First-principles data

## yttrium nickelate in R-3, No. 148
r²SCAN+U results
volume: 10.5 Å³ per atom

## MnAuIn in F-43m, No. 216
DFT-r2SCAN results
volume: 21.4 Å³ per atom

## CsLi3F4 in P4/nmm
r²SCAN+rVV10 results
volume: 12.0 Å³ per atom

## Hf3N4 in Cmc21
DFT-PBE results
volume: 17.6 Å³ per atom
experiment: Hf3N4 (I-43d): volume 10.75 Å³/atom (diffraction)

## Bi2Th3O7Se2 in P4/nmm, No. 129
r²SCAN+rVV10 results
volume: 17.8 Å³ per atom

## Cs2SrMgBi2 in Ibam, No. 72
r²SCAN+rVV10 results
volume: 43.3 Å³ per atom

## NbBi2 in I4/mcm, No. 140
DFT-r2SCAN results
volume: 24.7 Å³ per atom

## VNiH3 in Cmcm, No. 63
DFT-r2SCAN results
volume: 6.8 Å³ per atom